First-principles data

compound	space group	system	experiment	theory	remark	result
PmCuOSe	P4/nmm	temperature: 300	-	Boltzmann equation in PET-OMat, on a structure that the potential relaxed and DFT didn't	-	average fractional linewidth Γ/ω at T = 300 K from the phonon BTE with an ML potential 19.74 %
ScMgIn	P63/mmc	-	-	r²SCAN	-	volume per atom 22.1 Å³/atom
pseudowollastonite (CaSiO₃)	C2/c	(0 2 1) surface plane	-	r2SCAN+rVV10	may be polar	surface energy 1.19 J/m2
Ag₂HgSnSe₂S₂	C2	-	-	r2SCANh	-	E_form -0.33 eV atom⁻¹
Y₅N₄(01-14) slab	P-3m1	-	-	r²SCAN	-	surface energy 1.06 J/m2
tetragonal SrSnO3	I4/mcm	-	SrSnO3 (orthorhombic perovskite, Pnma): band gap = 4.27 eV (indirect)	HSE	-	calculated band gap 3.54 eV
LaYIn₆(0 0 1) slab	P4/mmm	-	-	r²SCAN	-	surface energy 0.80 J/m2
ordered HgGe₀.₅Si₀.₅P₂	I-4	temperature: 300, mass of: Hg, mass: 112.4	-	Boltzmann equation in r2SCAN, with Hg's mass set to 112.4	-	relative coherence contribution to the lattice thermal conductivity at 300 K (BTE, r2SCAN, one element's mass changed) 2.22 %; Γ_4ph/Γ_total of heat-carrying phonons at 300 K (r2SCAN, BTE, mass of one element changed) 21.2 %; phonon MFP at 50% κL accumulation at 300 K from the r2SCAN BTE with the atomic mass of one element modified 184.3 nm; a-axis lattice thermal conductivity κ_lat at 300 K with mass substitution on one element (r2SCAN, phonon BTE) 3.73 W m-1 K-1; b-axis lattice thermal conductivity at 300 K (BTE, r2SCAN) with the atomic mass of one element changed 3.73 W m-1 K-1; c-axis lattice thermal conductivity at 300 K from the Boltzmann transport equation in r2SCAN with the atomic mass of one element altered 3.31 W m-1 K-1
LiSn₄Se₅(0 0 1) slab	I4/m	-	-	r2SCAN+rVV10	-	surface energy 0.33 J/m2
Hf3Ru2	P4/mmm	-	-	r²SCAN	-	E_form -0.67 eV atom⁻¹
Bi4O5I2	P21/c	-	-	r²SCAN	-	electronic dielectric permittivity εel (r2SCAN meta-GGA) 5.37
PbAs₂O₆(10-11) slab	P-31m	-	-	r²SCAN	-	surface energy 0.57 J/m2
LuGa₃(1 1 0) slab	Pm-3m	-	-	r²SCAN	-	WF 4.10 eV
Tb2MgSe4	Fd-3m	-	-	HSE	4f levels left out	calculated band gap 2.07 eV
PrNiP	P6₃/mmc	-	-	r²SCAN	-	lowest principal value of ρe-ph at 300 K from the r2SCAN functional 39.85 μΩ-cm
α-Zr	P6₃/mmc	-	shear modulus = 35.8 GPa (polycrystal), Young's modulus = 98 GPa (hcp)	r²SCAN	-	shear modulus 41 GPa; elastic modulus 108 GPa
SrZnBiH	P4/nmm	-	-	r2SCAN+rVV10	-	E_form -0.55 eV atom⁻¹
chalcopyrite CuGaTe₂	-	temperature: 300, bands: hse06, carriers: electrons, doping: 19	-	strained cells' levels (r2SCAN, without spin-orbit coupling)	-	conduction-band deformation potential 7.0 eV
brannerite-type CuV₂O₆	C2/m	-	-	r2SCAN+U, with HSE06's ε∞	-	highest zone-centre vibrational frequency including the LO shift 986 1/cm
Zn2SnSe4	I-4	-	-	r²SCAN	-	volume per atom 25.6 Å³/atom
ScTiGe₄	Amm2	-	-	r²SCAN	-	r2SCAN λ⟨ω²⟩ with spin-orbit correction where applied 167 meV²; logarithmic average phonon frequency ω_log in r2SCAN, including any spin-orbit correction 19.8 meV; clean-limit depairing current density 0.00 MA/cm²
Bi₂WO₆(1 1 1) slab	Aea2	-	-	r2SCAN+rVV10	-	surface energy 0.87 J/m2
MoPt₂	Immm	-	-	r2SCAN+rVV10	-	bulk modulus B0 307 GPa
SrCd₂Sb₂	P-3m1	-	volume = 30.04 Å³/atom (diffraction)	r2SCAN+rVV10	-	volume per atom 30.2 Å³/atom